Fe8Co7Ni (#123), (001) biaxial strain, ε_∥ = +1%, ε_⊥ = 0
functional: EAM (force field)
strain energy E_s: 2.625 meV/atom
half-trace of the in-plane stress tensor (compression negative): 3.607 GPa

GaIn2As3 (#63)
functional: PET-MAD-S 1.6 (machine-learned potential)
remark: doubtful: it relaxed to a cell whose proportions differ from the given one's by over 8%
enthalpy of formation: -0.09 eV atom⁻¹

MgPb3S2Se2 (#8)
functional: DFT-LDA
conduction-band effective mass: 0.22 m₀

D022 tantalum trialuminide
functional: GGA-PBEsol
atomic volume: 15.6 Å³ per atom
experiment: volume 15.75 Å³/atom (293 K, diffraction)

Bi2AlFeO6 (#146)
functional: WC
remark: not the ground state
conduction-band effective mass: 3.47 m₀

antimony trisulfide, ultrathin sheet, uniaxial strain of +1.6% parallel to the shortest primitive vector
functional: SCAN
valence band maximum below the vacuum level: 6.11 eV

Ca2ZrSnO6 (#123)
functional: AM05
calculated smallest direct gap: 3.440 eV

zinc-blende ZnS
functional: GW (G₀W₀@PBE)
calculated VBM–CBM gap: 3.13 eV
experiment: band gap 3.6 eV (sphalerite, at Γ)

calcium phosphide (#164), ε_[11-20] = -1%, uniaxial
functional: GGA-PBEsol
atomic volume: 25.4 Å³ per atom

Al7P2As5 (R3m)
functional: GGA-PBE
static dielectric constant κ: 11.2

InGa2Al5N8 (#111)
functional: GGA-PBE
calculated VBM–CBM gap: 2.37 eV

GaAlPSb (#24), +5.4% [100]/[001] shear strain
functional: WC
remark: doubtful: the gap is so narrow that the bands may be inverted
hole eff. mass (directional harmonic avg.): 0.127 m₀

AgMn3F7 (#74)
functional: PBE+U
magnetization M: 0.00 μB per atom

InAsS4, ultrathin sheet, +4% in-plane biaxial strain
functional: revPBE
strain energy E_s: 26.59 meV/atom
average in-plane stress (tensile positive): 2.473 N/m

Bi2As2SeTe2S3, sheet, on the lattice of Bi2Sb2SeTe2S3
functional: r2SCAN+rVV10
remark: doubtful
valence band maximum below the vacuum level: 5.88 eV

Si2GeSn (#156), ε_[11-20] = +0.75%, uniaxial
functional: GFN1-xTB (tight binding)
strain energy E_s: 0.362 meV/atom
applied uniaxial stress (σ > 0 for tension): 0.605 GPa

KPb2PCl2 (P-6m2), at 8 GPa
functional: PBE+D3(BJ)
lowest zone-center optical phonon frequency (negative if imaginary): 58.79 cm-1

MoCrB8 (#12), ε_[010] = +0.8%, uniaxial
functional: GGA-PBEsol
unit-cell parameter a: 7.419 angstrom
cell parameter along the b axis: 2.912 angstrom
c lattice constant: 7.395 angstrom
mass density: 4.928 g/cm3
mean nearest-neighbour (NN) spacing: 1.826 angstrom
shortest B nearest-neighbour distance: 1.741 angstrom

Sn2Ge2C (Cm)
functional: vdW-DF-C09
remark: doubtful
DOS near E_F (about ±0.2 eV): 0.078 states/eV per atom

KMoIn2F6 (#225)
functional: r²SCAN
atomic volume: 18.5 Å³ per atom

ThRu3Si2 (#191)
functional: LAK
calculated VBM–CBM gap: 0.00 eV

hafnium nitride (#194)
functional: GGA-PBEsol
mass density: 14.04 g/cm3
unit-cell parameter a: 3.124 angstrom
c lattice constant: 5.386 angstrom
mean distance d_avg of the 6 nearest atoms from the Hf site: 2.251 angstrom
experiment: HfN (cubic, Fm-3m): density 13.94 g/cm³ (theoretical density)

V4CN3 (#221), ε_[001] = -3.6%, uniaxial
functional: GFN1-xTB (tight binding)
strain energy E_s: 8.846 meV/atom
applied uniaxial stress (σ > 0 for tension): -10.84 GPa

MoReS4 (#187)
functional: vdW-DF
remark: doubtful: it includes the strain energy of another functional's geometry
enthalpy of formation: -0.77 eV atom⁻¹